Ti₂TaAl in No. 123 by r²SCAN (remark: metallic, and in good metals electrons carry most of the heat) -> K/G 2.20, longitudinal wave velocity 5.11 km/s, transverse speed of sound 2.72 km/s, average sound velocity 3.04 km/s, T_Debye 352 K, κph,min 0.89 W m-1 K-1
MgNb₃Ir₄ in No. 123 by r²SCAN (remark: metallic, and in good metals electrons carry most of the heat) -> K/G 2.47, longitudinal wave velocity 4.87 km/s, transverse speed of sound 2.50 km/s, average sound velocity 2.80 km/s, T_Debye 333 K, κph,min 0.88 W m-1 K-1
Sc₂TiPd₉ in No. 123 by r²SCAN (remark: metallic, and in good metals electrons carry most of the heat) -> K/G 2.36, longitudinal wave velocity 5.20 km/s, transverse speed of sound 2.71 km/s, average sound velocity 3.03 km/s, T_Debye 363 K, κph,min 0.96 W m-1 K-1
Sr₂LaBiO₆ in No. 12 by r²SCAN -> K/G 2.67, longitudinal wave velocity 5.24 km/s, transverse speed of sound 2.62 km/s, average sound velocity 2.94 km/s, T_Debye 347 K, κph,min 0.92 W m-1 K-1
LaRhSb in No. 62 by r²SCAN (remark: metallic, and in good metals electrons carry most of the heat) -> K/G 2.59, longitudinal wave velocity 4.17 km/s, transverse speed of sound 2.11 km/s, average sound velocity 2.36 km/s, T_Debye 246 K, κph,min 0.57 W m-1 K-1; vs experimental value: Debye temperature = 252 K (orthorhombic TiNiSi-type, calorimetric, heat capacity)
Ca₆PdAu₅ in No. 65 by r²SCAN (remark: metallic, and in good metals electrons carry most of the heat) -> K/G 2.49, longitudinal wave velocity 3.30 km/s, transverse speed of sound 1.69 km/s, average sound velocity 1.89 km/s, T_Debye 198 K, κph,min 0.46 W m-1 K-1
Ni2VGa in Fm-3m by r²SCAN (remark: metallic, and in good metals electrons carry most of the heat) -> K/G 4.34, longitudinal wave velocity 5.68 km/s, transverse speed of sound 2.38 km/s, average sound velocity 2.70 km/s, T_Debye 352 K, κph,min 1.1 W m-1 K-1
Au₄Sn₃Bi in No. 65 by r²SCAN (remark: metallic, and in good metals electrons carry most of the heat) -> K/G 5.92, longitudinal wave velocity 2.89 km/s, transverse speed of sound 1.07 km/s, average sound velocity 1.22 km/s, T_Debye 126 K, κph,min 0.34 W m-1 K-1
SrY2S4 in Cmcm by r2SCAN+rVV10 -> K/G 1.96, longitudinal wave velocity 5.53 km/s, transverse speed of sound 3.05 km/s, average sound velocity 3.40 km/s, T_Debye 348 K, κph,min 0.77 W m-1 K-1
La₂CuAg in No. 123 by r²SCAN (remark: metallic, and in good metals electrons carry most of the heat) -> K/G 3.15, longitudinal wave velocity 3.22 km/s, transverse speed of sound 1.52 km/s, average sound velocity 1.71 km/s, T_Debye 172 K, κph,min 0.40 W m-1 K-1
La₂Pd₄Al₃Sn in No. 115 by r²SCAN (remark: metallic, and in good metals electrons carry most of the heat) -> K/G 4.49, longitudinal wave velocity 4.29 km/s, transverse speed of sound 1.78 km/s, average sound velocity 2.01 km/s, T_Debye 219 K, κph,min 0.58 W m-1 K-1
CaFe2Si2 in I4/mmm by r²SCAN (remark: metallic, and in good metals electrons carry most of the heat) -> K/G 1.39, longitudinal wave velocity 6.47 km/s, transverse speed of sound 3.92 km/s, average sound velocity 4.33 km/s, T_Debye 514 K, κph,min 1.3 W m-1 K-1